DFT results

B2 RhGa by r2SCAN+D3 -> lattice parameter a 2.989 Å; vs expt.: a = 3.01 Å (CsCl type)
OsO4 (osmium(VIII) oxide) (C2/c, No. 15) by BLYP (remark: it relaxed far from the starting structure) -> E_f -1.2 eV/atom; vs expt.: formation enthalpy -94.2 kcal/mol, or -0.817 eV/atom (yellow, 298 K)
antifluorite potassium monoxide (Fm-3m, No. 225) by revPBE -> lattice parameter a 6.608 Å; vs expt.: a = 6.41 Å (C1)
Nb5Si3 (pentaniobium trisilicide) (I4/mcm, No. 140) by PBEsol -> atomic volume 16 Å³ per atom; vs expt.: volume 15.91 Å³/atom (diffraction)
tetragonal BiOCl (P4/nmm) by r2SCAN+D4 (remark: the highest polar mode's) -> TO phonon wavenumber at the Brillouin zone centre 487 cm-1
palmierite-type strontium orthophosphate by PET-OMAD, Reuss's bound at 300 K, on a structure that the potential relaxed and DFT didn't -> bulk modulus B_0 82 GPa; vs expt.: bulk modulus 89.5 GPa (powder, room-temperature synchrotron XRD in multianvil press to 20 GPa)
UO2 (Fm-3m) by optB88-vdW -> calculated bandgap 0.0 eV; vs expt.: band gap 2.1 eV
Ni2Mo3O8 (P63mc) by AM05 -> spin moment at the Ni site 1.34 μ_B; vs expt.: ordered moment 1.1 μB (hexagonal, polar honeycomb M2Mo3O8 type, single crystal, for Ni, 2 K, single-crystal neutron diffraction)
Bi6Cu3S10I (Pnma, No. 62) by r2SCAN+D4 -> E_f -0.4 eV/atom
cubic boron monoarsenide by r2SCAN -> calculated minimum direct band gap 3.42 eV; vs expt.: smallest direct gap 4.12 eV (298 K, ellipsometry)
K3SmGa3B12S12I (P6322) by HSE06 -> E_f -0.9 eV/atom
fluorite-type LaH2 (Fm-3m) by PBE+D3 -> net spin moment 0.0 μ_B/atom